Relaxed structures from a DFT study of Au on Mo's site in MoSe2 (P63/mmc)

They can include metastable forms and reference structures, such as a clean host or a free molecule. Learned potentials proposed many of the starting structures, and made any amorphous part.

A periodic cell (AuMo17Se36, charge -2, atomic moments summing to 0.9 μB), relaxed in r2SCAN+rVV10:
54
Lattice="9.916 0 0 4.958 8.5875 0 0 0 13.0926" pbc="T T T"
Se 1.88 0.885 1.512
Se 4.978 0.909 1.492
Se 8.066 0.923 1.535
Se 3.268 3.837 1.645
Se 6.609 3.865 1.624
Se 8.323 6.629 1.583
Se 11.525 6.649 1.56
Se 4.962 6.692 1.607
Se 9.913 3.773 1.749
Au 9.917 1.304 3.116
Mo 3.472 1.894 3.249
Mo 6.731 7.581 3.232
Mo 13.115 7.584 3.238
Mo 6.451 1.944 3.255
Mo 4.945 4.795 3.27
Mo 8.234 4.83 3.322
Mo 11.552 4.879 3.315
Mo 9.931 7.636 3.269
Se 1.749 0.984 4.849
Se 8.185 1.019 4.851
Se 3.288 3.82 4.911
Se 6.583 3.848 4.936
Se 4.962 6.726 4.887
Se 4.975 0.917 5.016
Se 9.903 3.943 5.031
Se 8.281 6.712 4.965
Se 11.562 6.73 4.987
Se 3.305 1.921 8.146
Se 6.613 1.92 8.147
Se 9.917 1.92 8.143
Se 4.956 4.787 8.138
Se 8.263 4.78 8.137
Se 11.567 4.779 8.136
Se 6.608 7.643 8.145
Se 9.917 7.643 8.146
Se 13.223 7.647 8.143
Mo 1.657 0.967 9.806
Mo 4.962 0.968 9.804
Mo 8.27 0.969 9.807
Mo 3.307 3.835 9.804
Mo 6.612 3.835 9.805
Mo 9.918 3.834 9.802
Mo 4.96 6.692 9.805
Mo 8.264 6.686 9.803
Mo 11.574 6.686 9.802
Se 3.308 1.922 11.463
Se 6.612 1.922 11.463
Se 9.918 1.921 11.468
Se 4.957 4.783 11.47
Se 8.264 4.777 11.469
Se 11.565 4.779 11.469
Se 6.612 7.64 11.464
Se 9.917 7.638 11.46
Se 13.219 7.642 11.465

A periodic cell (AuMo17Se36, atomic moments summing to 0.9 μB), relaxed in r2SCAN+rVV10 with forces of up to 0.13 eV/Å left:
54
Lattice="9.916 0 0 4.958 8.5875 0 0 0 13.0926" pbc="T T T"
Se 4.969 0.906 1.521
Se 1.86 0.905 1.578
Se 8.096 0.963 1.594
Se 3.298 3.844 1.631
Se 6.601 3.866 1.616
Se 4.966 6.726 1.626
Se 8.314 6.662 1.569
Se 11.54 6.652 1.591
Se 9.888 3.832 1.66
Au 9.927 1.355 3.22
Mo 3.464 1.92 3.268
Mo 6.452 1.958 3.268
Mo 4.954 4.803 3.273
Mo 8.208 4.843 3.297
Mo 11.57 4.816 3.291
Mo 6.737 7.601 3.26
Mo 9.923 7.626 3.276
Mo 13.132 7.617 3.264
Se 1.82 0.935 4.917
Se 8.136 0.993 4.903
Se 3.307 3.837 4.925
Se 6.589 3.86 4.944
Se 4.967 6.737 4.905
Se 4.969 0.909 5.018
Se 9.883 3.898 4.965
Se 8.299 6.694 4.984
Se 11.551 6.675 4.96
Se 3.305 1.919 8.16
Se 6.61 1.921 8.16
Se 9.915 1.918 8.156
Se 4.955 4.786 8.155
Se 8.262 4.78 8.153
Se 11.566 4.779 8.152
Se 6.609 7.642 8.159
Se 9.917 7.643 8.159
Se 13.22 7.644 8.156
Mo 1.656 0.969 9.816
Mo 4.963 0.968 9.816
Mo 8.269 0.969 9.815
Mo 3.309 3.834 9.814
Mo 6.613 3.836 9.815
Mo 9.92 3.832 9.813
Mo 4.961 6.695 9.816
Mo 8.267 6.69 9.814
Mo 11.574 6.689 9.814
Se 3.305 1.92 11.471
Se 6.611 1.92 11.471
Se 9.915 1.919 11.473
Se 4.955 4.784 11.474
Se 8.264 4.778 11.474
Se 11.565 4.777 11.474
Se 6.611 7.641 11.472
Se 9.918 7.638 11.469
Se 13.218 7.643 11.473

A periodic cell (AuMo37Se76, charge -1, atomic moments summing to 1.7 μB), relaxed in r2SCAN+rVV10:
114
Lattice="-11.5687 -8.5875 0 -13.2214 5.725 0 -6.6107 0 -13.0926" pbc="T T T"
Se -16.39 -7.691 -11.509
Se -24.779 -4.783 -11.473
Se -21.484 -4.756 -11.464
Se -9.997 -1.96 -11.503
Se -26.399 -1.949 -11.514
Se -23.137 -1.905 -11.475
Se -19.85 -1.873 -11.473
Se -16.544 -1.859 -11.491
Se -13.263 -1.921 -11.476
Se -24.826 0.935 -11.472
Se -11.634 0.925 -11.504
Se -8.421 0.902 -11.5
Se -21.509 0.958 -11.482
Se -18.2 0.965 -11.477
Se -14.891 0.954 -11.482
Se -19.856 3.809 -11.464
Se -16.486 3.771 -11.509
Se -14.926 -4.768 -11.447
Se -18.189 -4.7 -11.437
Au -18.19 -7.316 -9.85
Mo -14.736 -6.706 -9.82
Mo -26.437 -3.838 -9.818
Mo -23.142 -3.81 -9.814
Mo -19.866 -3.752 -9.802
Mo -13.249 -3.821 -9.815
Mo -16.561 -3.712 -9.804
Mo -24.798 -0.98 -9.815
Mo -11.612 -0.973 -9.818
Mo -8.393 -1.046 -9.826
Mo -21.499 -0.925 -9.815
Mo -18.19 -0.927 -9.812
Mo -14.9 -0.933 -9.814
Mo -23.176 1.891 -9.817
Mo -19.857 1.905 -9.819
Mo -16.53 1.906 -9.817
Mo -13.243 1.892 -9.816
Mo -10.064 1.919 -9.819
Mo -18.088 4.673 -9.826
Se -16.417 -7.675 -8.162
Se -21.491 -4.761 -8.159
Se -14.92 -4.774 -8.179
Se -11.602 -4.789 -8.16
Se -23.138 -1.904 -8.154
Se -13.26 -1.919 -8.156
Se -8.395 0.92 -8.169
Se -21.508 0.963 -8.152
Se -18.202 0.971 -8.155
Se -19.855 3.817 -8.184
Se -13.214 3.805 -8.159
Se -18.19 -4.663 -8.144
Se -9.99 -1.952 -8.137
Se -26.403 -1.949 -8.122
Se -19.854 -1.862 -8.147
Se -16.54 -1.85 -8.13
Se -11.63 0.924 -8.132
Se -14.891 0.957 -8.149
Se -16.493 3.778 -8.131
Se -18.176 -6.677 -4.94
Se -14.871 -6.677 -4.93
Se -11.568 -6.676 -4.925
Se -23.138 -3.814 -4.931
Se -19.831 -3.815 -4.941
Se -16.523 -3.815 -4.939
Se -13.221 -3.816 -4.929
Se -9.919 -3.817 -4.927
Se -21.487 -0.954 -4.931
Se -18.179 -0.953 -4.935
Se -14.871 -0.954 -4.929
Se -11.57 -0.956 -4.928
Se -8.265 -0.955 -4.934
Se -4.956 -0.954 -4.934
Se -19.834 1.909 -4.934
Se -16.526 1.908 -4.93
Se -13.222 1.91 -4.929
Se -9.916 1.908 -4.935
Se -14.872 4.771 -4.927
Mo -13.219 -7.632 -3.267
Mo -21.482 -4.769 -3.275
Mo -18.177 -4.767 -3.281
Mo -14.873 -4.767 -3.27
Mo -11.569 -4.768 -3.264
Mo -8.264 -4.769 -3.272
Mo -23.137 -1.907 -3.268
Mo -19.831 -1.908 -3.275
Mo -16.526 -1.908 -3.274
Mo -13.22 -1.909 -3.267
Mo -9.915 -1.908 -3.269
Mo -6.61 -1.908 -3.275
Mo -18.18 0.956 -3.273
Mo -14.873 0.955 -3.27
Mo -11.568 0.955 -3.272
Mo -8.26 0.955 -3.278
Mo -4.957 0.955 -3.275
Mo -16.526 3.817 -3.271
Mo -13.219 3.817 -3.269
Se -14.876 -6.677 -1.612
Se -11.567 -6.677 -1.603
Se -23.133 -3.818 -1.61
Se -19.828 -3.817 -1.618
Se -16.528 -3.814 -1.613
Se -13.22 -3.816 -1.602
Se -9.915 -3.815 -1.604
Se -6.613 -3.815 -1.613
Se -21.482 -0.953 -1.612
Se -18.179 -0.953 -1.615
Se -14.875 -0.955 -1.61
Se -11.567 -0.953 -1.609
Se -8.261 -0.952 -1.614
Se -4.96 -0.953 -1.614
Se -16.528 1.908 -1.613
Se -13.22 1.908 -1.609
Se -9.912 1.909 -1.617
Se -6.611 1.912 -1.619
Se -14.874 4.77 -1.609

A periodic cell (AuMo37Se76, charge -1, atomic moments summing to 1.8 μB), relaxed in r2SCAN+rVV10:
114
Lattice="-11.5687 -8.5875 0 -13.2214 5.725 0 -6.6107 0 -13.0926" pbc="T T T"
Se -16.39 -7.691 -11.509
Se -24.779 -4.783 -11.473
Se -21.484 -4.756 -11.464
Se -9.997 -1.96 -11.503
Se -26.399 -1.949 -11.514
Se -23.137 -1.905 -11.475
Se -19.85 -1.873 -11.473
Se -16.544 -1.859 -11.491
Se -13.263 -1.921 -11.476
Se -24.826 0.935 -11.472
Se -11.634 0.925 -11.504
Se -8.421 0.902 -11.5
Se -21.509 0.958 -11.482
Se -18.2 0.965 -11.477
Se -14.891 0.954 -11.482
Se -19.856 3.809 -11.464
Se -16.486 3.771 -11.509
Se -14.926 -4.768 -11.447
Se -18.189 -4.7 -11.437
Au -18.19 -7.316 -9.85
Mo -14.736 -6.706 -9.82
Mo -26.437 -3.838 -9.818
Mo -23.142 -3.81 -9.814
Mo -19.866 -3.752 -9.802
Mo -13.249 -3.821 -9.815
Mo -16.561 -3.712 -9.804
Mo -24.798 -0.98 -9.815
Mo -11.612 -0.973 -9.818
Mo -8.393 -1.046 -9.826
Mo -21.499 -0.925 -9.815
Mo -18.19 -0.927 -9.812
Mo -14.9 -0.933 -9.814
Mo -23.176 1.891 -9.817
Mo -19.857 1.905 -9.819
Mo -16.53 1.906 -9.817
Mo -13.243 1.892 -9.816
Mo -10.064 1.919 -9.819
Mo -18.088 4.673 -9.826
Se -16.417 -7.675 -8.162
Se -21.491 -4.761 -8.159
Se -14.92 -4.774 -8.179
Se -11.602 -4.789 -8.16
Se -23.138 -1.904 -8.154
Se -13.26 -1.919 -8.156
Se -8.395 0.92 -8.169
Se -21.508 0.963 -8.152
Se -18.202 0.971 -8.155
Se -19.855 3.817 -8.184
Se -13.214 3.805 -8.159
Se -18.19 -4.663 -8.144
Se -9.99 -1.952 -8.137
Se -26.403 -1.949 -8.122
Se -19.854 -1.862 -8.147
Se -16.54 -1.85 -8.13
Se -11.63 0.924 -8.132
Se -14.891 0.957 -8.149
Se -16.493 3.778 -8.131
Se -18.176 -6.677 -4.94
Se -14.871 -6.677 -4.93
Se -11.568 -6.676 -4.925
Se -23.138 -3.814 -4.931
Se -19.831 -3.815 -4.941
Se -16.523 -3.815 -4.939
Se -13.221 -3.816 -4.929
Se -9.919 -3.817 -4.927
Se -21.487 -0.954 -4.931
Se -18.179 -0.953 -4.935
Se -14.871 -0.954 -4.929
Se -11.57 -0.956 -4.928
Se -8.265 -0.955 -4.934
Se -4.956 -0.954 -4.934
Se -19.834 1.909 -4.934
Se -16.526 1.908 -4.93
Se -13.222 1.91 -4.929
Se -9.916 1.908 -4.935
Se -14.872 4.771 -4.927
Mo -13.219 -7.632 -3.267
Mo -21.482 -4.769 -3.275
Mo -18.177 -4.767 -3.281
Mo -14.873 -4.767 -3.27
Mo -11.569 -4.768 -3.264
Mo -8.264 -4.769 -3.272
Mo -23.137 -1.907 -3.268
Mo -19.831 -1.908 -3.275
Mo -16.526 -1.908 -3.274
Mo -13.22 -1.909 -3.267
Mo -9.915 -1.908 -3.269
Mo -6.61 -1.908 -3.275
Mo -18.18 0.956 -3.273
Mo -14.873 0.955 -3.27
Mo -11.568 0.955 -3.272
Mo -8.26 0.955 -3.278
Mo -4.957 0.955 -3.275
Mo -16.526 3.817 -3.271
Mo -13.219 3.817 -3.269
Se -14.876 -6.677 -1.612
Se -11.567 -6.677 -1.603
Se -23.133 -3.818 -1.61
Se -19.828 -3.817 -1.618
Se -16.528 -3.814 -1.613
Se -13.22 -3.816 -1.602
Se -9.915 -3.815 -1.604
Se -6.613 -3.815 -1.613
Se -21.482 -0.953 -1.612
Se -18.179 -0.953 -1.615
Se -14.875 -0.955 -1.61
Se -11.567 -0.953 -1.609
Se -8.261 -0.952 -1.614
Se -4.96 -0.953 -1.614
Se -16.528 1.908 -1.613
Se -13.22 1.908 -1.609
Se -9.912 1.909 -1.617
Se -6.611 1.912 -1.619
Se -14.874 4.77 -1.609

A periodic cell (AuMo37Se76, charge -3), relaxed in r2SCAN+rVV10:
114
Lattice="-11.5687 -8.5875 0 -13.2214 5.725 0 -6.6107 0 -13.0926" pbc="T T T"
Se -16.385 -7.654 -11.466
Se -24.757 -4.788 -11.473
Se -21.454 -4.763 -11.458
Se -14.908 -4.775 -11.453
Se -18.183 -4.67 -11.478
Se -26.369 -1.951 -11.523
Se -23.107 -1.906 -11.479
Se -16.532 -1.856 -11.506
Se -13.251 -1.924 -11.48
Se -9.979 -1.946 -11.505
Se -19.83 -1.849 -11.497
Se -24.808 0.932 -11.476
Se -11.627 0.916 -11.522
Se -8.392 0.94 -11.466
Se -21.496 0.976 -11.483
Se -18.183 0.981 -11.48
Se -14.878 0.955 -11.487
Se -19.833 3.822 -11.456
Se -16.465 3.785 -11.511
Au -18.175 -7.356 -9.804
Mo -14.694 -6.706 -9.82
Mo -26.41 -3.833 -9.819
Mo -23.112 -3.813 -9.821
Mo -13.237 -3.825 -9.821
Mo -19.847 -3.711 -9.825
Mo -16.522 -3.703 -9.826
Mo -8.374 -1.063 -9.817
Mo -24.773 -0.989 -9.82
Mo -11.603 -0.968 -9.82
Mo -21.473 -0.913 -9.821
Mo -18.174 -0.919 -9.823
Mo -14.895 -0.934 -9.823
Mo -23.172 1.905 -9.82
Mo -19.839 1.919 -9.82
Mo -16.506 1.917 -9.821
Mo -13.226 1.876 -9.821
Mo -10.091 1.9 -9.817
Mo -18.067 4.658 -9.816
Se -16.376 -7.666 -8.155
Se -21.451 -4.759 -8.184
Se -14.912 -4.772 -8.193
Se -11.588 -4.793 -8.164
Se -18.179 -4.686 -8.191
Se -23.107 -1.906 -8.162
Se -13.253 -1.925 -8.163
Se -8.41 0.931 -8.155
Se -21.495 0.975 -8.157
Se -18.182 0.978 -8.162
Se -14.879 0.953 -8.156
Se -19.833 3.818 -8.18
Se -13.187 3.799 -8.167
Se -26.369 -1.95 -8.117
Se -19.827 -1.853 -8.148
Se -16.534 -1.86 -8.141
Se -9.982 -1.947 -8.133
Se -11.631 0.916 -8.117
Se -16.463 3.78 -8.127
Se -18.177 -6.678 -4.946
Se -14.87 -6.678 -4.935
Se -11.567 -6.675 -4.927
Se -23.138 -3.813 -4.933
Se -19.83 -3.816 -4.949
Se -16.526 -3.817 -4.948
Se -13.219 -3.816 -4.933
Se -9.92 -3.818 -4.927
Se -21.487 -0.953 -4.932
Se -18.18 -0.953 -4.938
Se -14.87 -0.954 -4.933
Se -11.57 -0.958 -4.931
Se -8.265 -0.957 -4.937
Se -4.956 -0.955 -4.939
Se -19.836 1.907 -4.936
Se -16.526 1.908 -4.933
Se -13.221 1.911 -4.932
Se -9.916 1.909 -4.94
Se -14.871 4.772 -4.931
Mo -13.219 -7.633 -3.269
Mo -21.482 -4.768 -3.276
Mo -18.177 -4.766 -3.285
Mo -14.874 -4.767 -3.274
Mo -11.57 -4.767 -3.263
Mo -8.264 -4.771 -3.271
Mo -23.136 -1.907 -3.267
Mo -19.832 -1.91 -3.277
Mo -16.527 -1.911 -3.279
Mo -13.22 -1.911 -3.268
Mo -9.915 -1.909 -3.269
Mo -6.609 -1.908 -3.275
Mo -18.18 0.956 -3.274
Mo -14.873 0.956 -3.272
Mo -11.569 0.954 -3.275
Mo -8.261 0.953 -3.281
Mo -4.958 0.954 -3.278
Mo -16.526 3.817 -3.273
Mo -13.22 3.817 -3.269
Se -14.876 -6.677 -1.613
Se -11.568 -6.677 -1.602
Se -23.134 -3.818 -1.608
Se -19.828 -3.818 -1.618
Se -16.528 -3.815 -1.614
Se -13.221 -3.817 -1.599
Se -9.918 -3.816 -1.599
Se -6.612 -3.815 -1.61
Se -21.481 -0.956 -1.607
Se -18.178 -0.955 -1.617
Se -14.877 -0.955 -1.613
Se -11.568 -0.952 -1.608
Se -8.26 -0.952 -1.614
Se -4.959 -0.953 -1.614
Se -16.528 1.908 -1.613
Se -13.219 1.907 -1.608
Se -9.913 1.908 -1.619
Se -6.61 1.913 -1.622
Se -14.875 4.771 -1.608

A periodic cell (AuMo37Se76, charge -2, atomic moments summing to 0.9 μB), relaxed in r2SCAN+rVV10 with forces of up to 0.10 eV/Å left:
114
Lattice="-11.5687 -8.5875 0 -13.2214 5.725 0 -6.6107 0 -13.0926" pbc="T T T"
Se -16.364 -7.637 -11.48
Se -24.763 -4.769 -11.472
Se -21.467 -4.737 -11.462
Se -18.179 -4.69 -11.469
Se -14.886 -4.745 -11.46
Se -26.365 -1.926 -11.518
Se -23.107 -1.888 -11.478
Se -19.828 -1.859 -11.485
Se -16.533 -1.865 -11.491
Se -13.248 -1.9 -11.477
Se -9.979 -1.928 -11.502
Se -11.634 0.94 -11.518
Se -24.797 0.954 -11.472
Se -21.487 0.984 -11.481
Se -18.186 0.984 -11.477
Se -14.885 0.967 -11.484
Se -8.411 0.955 -11.477
Se -19.834 3.847 -11.457
Se -16.467 3.8 -11.505
Au -18.176 -7.295 -9.83
Mo -14.692 -6.663 -9.821
Mo -26.413 -3.814 -9.818
Mo -23.12 -3.793 -9.817
Mo -13.226 -3.801 -9.818
Mo -19.855 -3.73 -9.814
Mo -16.503 -3.725 -9.815
Mo -24.765 -0.966 -9.817
Mo -8.381 -1.012 -9.822
Mo -21.472 -0.906 -9.816
Mo -18.176 -0.918 -9.817
Mo -14.895 -0.921 -9.818
Mo -11.6 -0.947 -9.818
Mo -23.154 1.919 -9.817
Mo -19.837 1.93 -9.819
Mo -16.52 1.925 -9.818
Mo -13.236 1.897 -9.818
Mo -10.089 1.931 -9.817
Mo -18.064 4.711 -9.821
Se -16.378 -7.632 -8.17
Se -11.575 -4.77 -8.162
Se -21.47 -4.738 -8.169
Se -18.176 -4.679 -8.151
Se -14.885 -4.747 -8.176
Se -23.108 -1.888 -8.155
Se -13.247 -1.9 -8.159
Se -21.486 0.986 -8.154
Se -18.186 0.986 -8.159
Se -14.886 0.967 -8.152
Se -8.405 0.963 -8.174
Se -19.834 3.85 -8.185
Se -13.197 3.818 -8.163
Se -26.37 -1.925 -8.119
Se -19.828 -1.857 -8.148
Se -16.531 -1.863 -8.142
Se -9.976 -1.925 -8.136
Se -11.635 0.94 -8.118
Se -16.469 3.802 -8.133
Se -18.178 -6.678 -4.942
Se -14.871 -6.678 -4.932
Se -11.568 -6.675 -4.927
Se -23.138 -3.814 -4.932
Se -19.831 -3.816 -4.945
Se -16.526 -3.817 -4.944
Se -13.219 -3.816 -4.931
Se -9.919 -3.817 -4.927
Se -21.487 -0.953 -4.931
Se -18.18 -0.953 -4.937
Se -14.87 -0.955 -4.931
Se -11.569 -0.957 -4.929
Se -8.265 -0.956 -4.934
Se -4.957 -0.955 -4.936
Se -19.835 1.908 -4.933
Se -16.526 1.908 -4.932
Se -13.222 1.91 -4.931
Se -9.916 1.908 -4.937
Se -14.872 4.771 -4.93
Mo -13.219 -7.633 -3.269
Mo -21.482 -4.768 -3.275
Mo -18.177 -4.767 -3.282
Mo -14.873 -4.767 -3.272
Mo -11.57 -4.768 -3.263
Mo -8.264 -4.77 -3.271
Mo -23.136 -1.907 -3.268
Mo -19.831 -1.909 -3.276
Mo -16.526 -1.91 -3.277
Mo -13.22 -1.911 -3.267
Mo -9.915 -1.909 -3.267
Mo -6.61 -1.908 -3.274
Mo -18.18 0.955 -3.273
Mo -14.873 0.955 -3.271
Mo -11.569 0.954 -3.273
Mo -8.261 0.954 -3.277
Mo -4.958 0.954 -3.276
Mo -16.526 3.817 -3.273
Mo -13.22 3.817 -3.27
Se -14.876 -6.677 -1.613
Se -11.568 -6.678 -1.603
Se -23.134 -3.818 -1.61
Se -19.828 -3.817 -1.618
Se -16.528 -3.815 -1.614
Se -13.221 -3.817 -1.6
Se -9.918 -3.817 -1.6
Se -6.611 -3.816 -1.611
Se -21.481 -0.955 -1.61
Se -18.178 -0.954 -1.616
Se -14.876 -0.955 -1.612
Se -11.568 -0.953 -1.607
Se -8.261 -0.952 -1.612
Se -4.959 -0.953 -1.614
Se -16.527 1.908 -1.613
Se -13.22 1.908 -1.609
Se -9.913 1.909 -1.617
Se -6.61 1.912 -1.619
Se -14.874 4.771 -1.609

A periodic cell (AuMo37Se76, atomic moments summing to 0.9 μB), relaxed in r2SCAN+rVV10:
114
Lattice="-11.5687 -8.5875 0 -13.2214 5.725 0 -6.6107 0 -13.0926" pbc="T T T"
Se -16.284 -7.73 -11.605
Se -8.488 0.867 -11.591
Se -24.762 -4.779 -11.476
Se -9.988 -1.969 -11.519
Se -26.364 -1.933 -11.519
Se -23.111 -1.907 -11.471
Se -16.539 -1.926 -11.451
Se -13.248 -1.92 -11.473
Se -24.8 0.941 -11.473
Se -21.484 0.947 -11.49
Se -18.182 0.935 -11.478
Se -14.884 0.938 -11.482
Se -11.634 0.931 -11.518
Se -19.834 3.803 -11.511
Se -16.459 3.754 -11.522
Se -21.461 -4.738 -11.44
Se -14.894 -4.744 -11.44
Se -19.814 -1.929 -11.443
Se -18.172 -4.856 -11.305
Au -18.17 -7.272 -10.036
Mo -8.368 -1.005 -9.88
Mo -18.08 4.719 -9.88
Mo -14.715 -6.67 -9.834
Mo -26.424 -3.834 -9.83
Mo -23.131 -3.808 -9.802
Mo -13.216 -3.816 -9.803
Mo -24.766 -0.968 -9.813
Mo -11.59 -0.964 -9.827
Mo -21.473 -0.933 -9.808
Mo -18.176 -0.949 -9.79
Mo -14.887 -0.943 -9.805
Mo -23.141 1.896 -9.825
Mo -19.835 1.909 -9.838
Mo -16.526 1.899 -9.822
Mo -13.238 1.894 -9.819
Mo -10.062 1.927 -9.83
Mo -19.854 -3.775 -9.72
Mo -16.508 -3.763 -9.727
Se -16.45 -7.617 -8.268
Se -8.323 0.983 -8.273
Se -11.556 -4.779 -8.155
Se -13.229 -1.909 -8.153
Se -9.942 -1.924 -8.16
Se -21.475 0.973 -8.158
Se -18.192 0.977 -8.156
Se -16.503 3.802 -8.161
Se -13.22 3.805 -8.159
Se -19.836 3.853 -8.228
Se -21.512 -4.772 -8.124
Se -14.848 -4.78 -8.134
Se -26.384 -1.94 -8.135
Se -23.117 -1.897 -8.146
Se -19.843 -1.852 -8.112
Se -16.513 -1.855 -8.106
Se -11.62 0.927 -8.136
Se -14.884 0.958 -8.15
Se -18.179 -4.616 -8.028
Se -18.178 -6.677 -4.939
Se -14.873 -6.679 -4.934
Se -11.568 -6.678 -4.928
Se -23.138 -3.813 -4.932
Se -19.832 -3.814 -4.94
Se -16.523 -3.814 -4.937
Se -13.219 -3.815 -4.931
Se -9.918 -3.816 -4.932
Se -21.487 -0.953 -4.931
Se -18.178 -0.954 -4.935
Se -14.871 -0.955 -4.93
Se -11.569 -0.956 -4.931
Se -8.266 -0.953 -4.938
Se -4.958 -0.951 -4.94
Se -19.833 1.911 -4.937
Se -16.526 1.908 -4.935
Se -13.222 1.908 -4.933
Se -9.914 1.906 -4.937
Se -14.873 4.771 -4.932
Mo -13.22 -7.633 -3.271
Mo -21.483 -4.771 -3.278
Mo -18.177 -4.767 -3.281
Mo -14.872 -4.767 -3.274
Mo -11.568 -4.77 -3.269
Mo -8.264 -4.767 -3.276
Mo -23.137 -1.908 -3.269
Mo -19.831 -1.907 -3.277
Mo -16.525 -1.908 -3.274
Mo -13.219 -1.909 -3.27
Mo -9.915 -1.908 -3.273
Mo -6.611 -1.906 -3.28
Mo -18.181 0.956 -3.277
Mo -14.873 0.954 -3.273
Mo -11.568 0.953 -3.275
Mo -8.261 0.954 -3.277
Mo -4.959 0.955 -3.277
Mo -16.528 3.817 -3.277
Mo -13.221 3.816 -3.274
Se -14.878 -6.676 -1.619
Se -11.568 -6.679 -1.606
Se -23.135 -3.821 -1.616
Se -19.83 -3.817 -1.62
Se -16.526 -3.815 -1.615
Se -13.219 -3.818 -1.608
Se -9.917 -3.816 -1.61
Se -6.611 -3.813 -1.617
Se -18.178 -0.952 -1.617
Se -14.873 -0.954 -1.612
Se -11.566 -0.954 -1.611
Se -8.262 -0.954 -1.617
Se -4.96 -0.954 -1.62
Se -21.48 -0.95 -1.617
Se -16.528 1.908 -1.618
Se -13.22 1.908 -1.615
Se -9.914 1.907 -1.619
Se -6.611 1.912 -1.619
Se -14.876 4.768 -1.617

A periodic cell (AuMo37Se76, charge -1, atomic moments summing to 1.8 μB), relaxed in r2SCAN+rVV10:
114
Lattice="-11.5687 -8.5875 0 -13.2214 5.725 0 -6.6107 0 -13.0926" pbc="T T T"
Se -16.375 -7.704 -11.567
Se -24.807 -4.765 -11.472
Se -21.514 -4.725 -11.452
Se -26.419 -1.931 -11.52
Se -23.168 -1.886 -11.469
Se -19.878 -1.872 -11.453
Se -16.586 -1.852 -11.474
Se -13.302 -1.905 -11.472
Se -10.038 -1.945 -11.51
Se -11.669 0.946 -11.506
Se -8.489 0.905 -11.549
Se -24.865 0.956 -11.47
Se -21.545 0.973 -11.483
Se -18.234 0.976 -11.474
Se -14.925 0.967 -11.479
Se -19.89 3.82 -11.487
Se -16.509 3.777 -11.519
Se -18.224 -4.742 -11.353
Se -14.978 -4.745 -11.434
Au -18.213 -7.288 -9.949
Mo -8.421 -1.018 -9.853
Mo -18.124 4.691 -9.855
Mo -14.766 -6.699 -9.832
Mo -26.469 -3.821 -9.824
Mo -23.177 -3.791 -9.805
Mo -13.286 -3.804 -9.809
Mo -19.915 -3.738 -9.76
Mo -16.605 -3.688 -9.767
Mo -24.83 -0.957 -9.812
Mo -11.646 -0.953 -9.821
Mo -21.532 -0.904 -9.809
Mo -18.224 -0.907 -9.797
Mo -14.934 -0.916 -9.807
Mo -23.211 1.913 -9.819
Mo -19.893 1.928 -9.827
Mo -16.564 1.923 -9.817
Mo -13.276 1.908 -9.815
Mo -10.099 1.949 -9.823
Se -16.481 -7.634 -8.217
Se -14.953 -4.768 -8.172
Se -11.633 -4.766 -8.157
Se -13.289 -1.901 -8.152
Se -6.668 -1.875 -8.205
Se -21.541 0.991 -8.153
Se -18.241 1.001 -8.153
Se -8.388 0.978 -8.228
Se -13.255 3.821 -8.157
Se -21.545 -4.748 -8.139
Se -18.228 -4.595 -8.072
Se -26.437 -1.933 -8.126
Se -23.172 -1.88 -8.149
Se -10.01 -1.918 -8.147
Se -19.894 -1.83 -8.129
Se -16.57 -1.816 -8.111
Se -11.658 0.943 -8.134
Se -14.924 0.979 -8.146
Se -16.537 3.807 -8.143
Se -18.176 -6.677 -4.94
Se -14.871 -6.677 -4.931
Se -11.568 -6.677 -4.925
Se -23.138 -3.813 -4.931
Se -19.832 -3.814 -4.941
Se -16.522 -3.814 -4.938
Se -13.22 -3.816 -4.929
Se -9.92 -3.816 -4.928
Se -21.488 -0.954 -4.93
Se -18.179 -0.953 -4.934
Se -14.87 -0.954 -4.929
Se -11.57 -0.956 -4.929
Se -8.265 -0.954 -4.936
Se -4.957 -0.952 -4.937
Se -19.834 1.909 -4.935
Se -16.526 1.908 -4.932
Se -13.222 1.909 -4.931
Se -9.915 1.907 -4.937
Se -14.872 4.771 -4.929
Mo -13.22 -7.633 -3.268
Mo -21.482 -4.77 -3.276
Mo -18.177 -4.766 -3.281
Mo -14.872 -4.766 -3.27
Mo -11.569 -4.769 -3.264
Mo -8.264 -4.768 -3.272
Mo -23.137 -1.907 -3.267
Mo -19.831 -1.908 -3.275
Mo -16.525 -1.908 -3.274
Mo -13.219 -1.91 -3.267
Mo -9.915 -1.907 -3.27
Mo -6.611 -1.907 -3.276
Mo -18.181 0.956 -3.274
Mo -14.873 0.955 -3.271
Mo -11.568 0.954 -3.273
Mo -8.26 0.955 -3.278
Mo -4.958 0.955 -3.276
Mo -16.527 3.817 -3.274
Mo -13.22 3.816 -3.271
Se -14.877 -6.677 -1.614
Se -11.568 -6.678 -1.603
Se -23.134 -3.82 -1.612
Se -19.829 -3.818 -1.619
Se -16.528 -3.814 -1.613
Se -13.219 -3.817 -1.602
Se -9.916 -3.815 -1.605
Se -6.613 -3.814 -1.613
Se -21.481 -0.952 -1.612
Se -18.178 -0.953 -1.616
Se -14.874 -0.955 -1.61
Se -11.566 -0.953 -1.609
Se -8.261 -0.952 -1.615
Se -4.96 -0.953 -1.616
Se -16.529 1.908 -1.614
Se -13.219 1.907 -1.611
Se -9.912 1.907 -1.618
Se -6.611 1.913 -1.619
Se -14.875 4.769 -1.612
